TiMoCoAl5 (space group P4/mmm) | RPBE | volume 15 Å^3/atom
Cd8SSe4Te3 (space group P3m1) | GGA-PBE (remark: doubtful: the gap is so narrow that the bands may be crossed or inverted) | theoretical minimum direct band gap 0.030 eV
NbWSe3Te (space group P3m1), under biaxial strain of -1.5% in the (0001) plane | PBE+D3(BJ) | a 3.335 Å | c-axis lattice parameter 13.08 Å | mass per unit volume 8.453 g cm⁻³ | average nearest-neighbor distance ⟨d_NN⟩ 2.588 Å | smallest first-neighbour distance of tungsten 2.544 Å | maximum first-shell W–neighbour separation r_max 2.547 Å
TiMo6Al (space group Pm-3), [111] axis strained by +3%, remaining dimensions unchanged | PET-OMat-S (machine-learned potential) | E_strained − E_unstrained 13.30 meV/atom | σ_uniaxial (tensile > 0) 8.963 GPa
CoPt2Ni (space group Cmmm), under biaxial strain of +2% in the (010) plane | LDA | DOS near E_F (about ±0.2 eV) 1.427 states/eV per atom | mean carrier speed at the Fermi energy 2.733 10⁵ m/s | spin polarization near E_F -51.70 % | largest local magnetic moment (spin contribution) 1.804 Bohr magnetons
zinc-blende PbSe | MACE-MPA-0 (machine-learned potential) (remark: doubtful: the cell is unstable against strain in DFT) | elastic stiffness c11 43.10 GPa | elastic stiffness c12 35.31 GPa | elastic stiffness c44 0.25 GPa
4H-Ge, under biaxial strain of +2.25% in the (0001) plane | PBE+rVV10L (remark: without LO-TO splitting) | ω_max(Γ) 261 cm-1; vs experiment: unstrained Ge (diamond, Fd-3m): highest zone-centre phonon 300.7 cm⁻¹ (single crystal, 298 K, Raman scattering)
CuO2 (space group Fd-3m), 4 GPa | SevenNet-0 (machine-learned potential) | volume 11 Å^3/atom; vs experiment: CuO2 (Fmmm) at ambient pressure: volume 18.93 Å³/atom (diffraction)
TiSnS4 (space group P-3m1), under biaxial strain of +0.8% in the (0001) plane | SevenNet-0+D3(BJ) (machine-learned potential) | minimum optical phonon frequency ω_min at the Γ point (imaginary modes negative) 30.27 cm-1
NaLiMg2F6 (space group Amm2), 2.5 GPa | r²SCAN | electron band mass 0.59 m0
HfTaVC2 (space group R3m) | LDA (remark: doubtful: it includes the strain energy of another functional's geometry) | enthalpy of formation -0.6 eV atom⁻¹
WMoN2 (space group Pmm2) | GGA-PBEsol | volume 10 Å^3/atom
GeGa2Te4 (space group R-3m), +3% uniaxial strain along [0001], other dimensions held | GGA-PBE | DOS near E_F (about ±0.2 eV) 0.362 states/eV per atom
NbMo3S7Se (space group P3m1) | PBE+D3(BJ) | volume 18 Å^3/atom
KCo2Hg9 (space group P6/mmm), -1% strain applied along the [1-100] axis | GGA-PBE | DOS near E_F (about ±0.4 eV) 0.726 states/eV per atom | spin polarization near E_F -46.87 % | largest local magnetic moment (spin contribution) 1.310 Bohr magnetons | E_strained − E_unstrained 0.201 meV/atom | σ_uniaxial (tensile > 0) -0.255 GPa
V8N5 (space group Cmmm) | PET-OMat-S (machine-learned potential) (remark: without LO-TO splitting) | ω_max(Γ) 698 cm-1